Compound  Symmetry  Case  Theory  Volume per atom [Å^3/atom]  lab value
Pt  Fm-3m  -  PBE  15.6  volume 15.09 Å³/atom (diffraction)
ordered Ge0.5Si0.5O2  C2  at 12 GPa  rigid-ion Morse (force field)  12.4  -
C14 Laves phase TiFe2  -  -  PET-OMat-S (machine-learned potential)  12.7  volume 13.00 Å³/atom (diffraction)
rutile TiO2  P42/mnm  -  PET-OMat-S (machine-learned potential)  10.7  volume 10.39 Å³/atom (300 K, diffraction)